First-principles data

HSE06 with spin-orbit coupling predicts that wurtzite-stannite CdCu2GeS4 has an excess of the least direct gap over the band gap by HSE06 with spin-orbit coupling of 0.00 eV and a narrowing of HSE06's band gap by spin-orbit coupling of 0.01 eV.
r2SCAN meta-GGA predicts that a (101)-oriented surface of intermetallic NbPt2 in Immm, no. 71 has a surface energy of 1.99 J/m2.
HSE06 hybrid DFT predicts that In3Ir6SbS4 in P2/m, no. 10 has an energy of formation of -0.45 eV/atom.
PBEsol (on a learned potential's structures, which DFT didn't relax again where its forces were small, with any size correction from that potential's own relaxations) gives α-Bi2O3 in P2_1/c, no. 14 (ion: O, by: vacancy, directions: 1) (remark: here with no correction for the supercell's size) a migration barrier for O by vacancies along the easiest path of 0.76 eV.
GGA-PBEsol predicts that a (111)-oriented surface of LiZrIrSi (lithium zirconium iridium silicide) in F-43m, no. 216 (remark: may be polar) has a surface energy of 1.77 J/m2.
r2SCAN meta-GGA gives Ga5O7(OH) in P63mc a bulk modulus of 195 GPa.
a search for surface states (r²SCAN) gives rock-salt GaN in Fm-3m a theoretical reach of empty surface states into the gap of 0.52 eV, a theoretical reach of filled surface states into the gap of 0.05 eV and a theoretical part of the gap that surface states fill of 0.57 eV.
GGA-PBEsol predicts that LaNiC2 (lanthanum nickel carbide) in Amm2, no. 38 has a shear modulus of 84 GPa and a Young's modulus of 213 GPa.
r²SCAN+D4 gives Y2C electride a bulk modulus of 66 GPa.
r2SCAN meta-GGA predicts that Zr2Mn3Ge (zirconium manganese germanide) in R-3m, no. 166 has a volume of 16.5 Å³/atom.
When RhTe2 (Pa-3) is measured, the band gap is 0 eV (a metal, no gap). r2SCAN meta-GGA predicts that RhTe2 (rhodium telluride) in Pa-3, no. 205 has a theoretical band gap of 0.00 eV.
r2SCAN meta-GGA predicts that Ni2Cu in Pmmn has a shear modulus of 89 GPa and a Young's modulus of 231 GPa.
r2SCAN meta-GGA gives Hf3C2Bi2 in R-3m a volume of 19.7 Å³/atom.
the study of adsorption in HSE06 (starting from r²SCAN's structures) predicts that a (010)-oriented surface of Sr2Bi3O6 (strontium bismuth oxide) in Amm2, no. 38 (slab: large) has an adsorption energy of H by HSE06 of -0.67 eV.
HSE06 hybrid DFT gives MgZn4TeO8 in P43212 an energy of formation of -1.60 eV/atom.
r2SCAN meta-GGA predicts that Hf3Sc2C2N3 in I4/mmm, no. 139 has a density of 9.65 g/cm³, an energy above competing phases of 36 meV/atom, a cohesive energy of 7.38 eV/atom and a states at Fermi level of 0.13 per eV per atom.
r2SCAN meta-GGA predicts that perovskite YTiO3 in Pnma has a mean surface energy of the equilibrium shape of 1.39 J/m², a share of the equilibrium shape on its main form of face of 55 %, a flatness of the equilibrium shape of 1, an elongation of the equilibrium shape of 1.06, a sphericity of the equilibrium shape of 0.93 and a formation energy of a 5 nm particle of -3.403 eV per atom.
r²SCAN+U predicts that La2NiSnO6 in P21/c has a net moment of 0.00 μB/atom.
r²SCAN+U predicts that NaMn5Al4Si5O24As in I-4c2, no. 120 has a shear modulus of 91 GPa and a Young's modulus of 232 GPa.
When Nb2O5 (amorphous) is measured, the band gap is 3.4 eV. HSE06 hybrid DFT gives Nb2O5 (niobium oxide) in Pmmn, no. 59 a theoretical band gap of 3.88 eV.
r²SCAN+rVV10 predicts that Cu2Ca3O4Cl2 in I4/mmm, no. 139 has a net moment of 0.00 μB/atom.
r2SCAN meta-GGA predicts that Mg2FeTi3N6 (magnesium iron titanium nitride) in C2/m, no. 12 has a shear modulus of 164 GPa and a Young's modulus of 398 GPa.
r2SCAN meta-GGA gives Cr5B3 (chromium boride) in I4/mcm, no. 140 a net moment of 0.00 μB/atom.
r2SCAN meta-GGA predicts that Lu3YS6 (lutetium yttrium sulfide) in Fdd2, no. 43 has a shear modulus of 37 GPa and a Young's modulus of 90 GPa.
r²SCAN+rVV10 gives chalcopyrite GaInP2 in I-42d, no. 122 (face: (0 0 1)) a mean surface energy of the equilibrium shape of 0.94 J/m², a share of the equilibrium shape on its main form of face of 63 %, a flatness of the equilibrium shape of 1.01, an elongation of the equilibrium shape of 1, a sphericity of the equilibrium shape of 0.92 and a formation energy of a 5 nm particle of -0.245 eV per atom.
r2SCAN meta-GGA gives KWO3 (potassium tungsten oxide) in Cmcm, no. 63 a density of 6.62 g/cm³, an energy above competing phases of 138 meV/atom, a cohesive energy of 5.66 eV/atom and a states at Fermi level of 0.16 per eV per atom.
a hydrogen-like model (on r²SCAN's band mass) gives the gold interstitial (Au(i)) in Zn4Ga3Al5O16 (zinc gallium aluminum oxide) in P2, no. 3 (remark: a hydrogen-like estimate) a defect's donor level, below the conduction-band bottom of 0.05 eV.
GGA-PBEsol gives CaPuO4 in R-3m (remark: the magnetic order is undecided) a net moment of 0.33 μB/atom.
r2SCAN meta-GGA predicts that intermetallic LiTaIr3 in R-3m, no. 166 has an energy of formation of -0.48 eV/atom.
r2SCAN meta-GGA gives Co12K3Ge2As34 in C2/m, no. 12 (remark: the magnetic order is undecided) a net moment of 0.01 μB/atom.
r²SCANh gives IrAl6In4TlO18 in P-31m, no. 162 a volume of 10.7 Å³/atom.
r2SCAN meta-GGA predicts that a (130)-oriented surface of Y4HfN5 (yttrium hafnium nitride) in I4, no. 79 has a work function of 1.74 eV.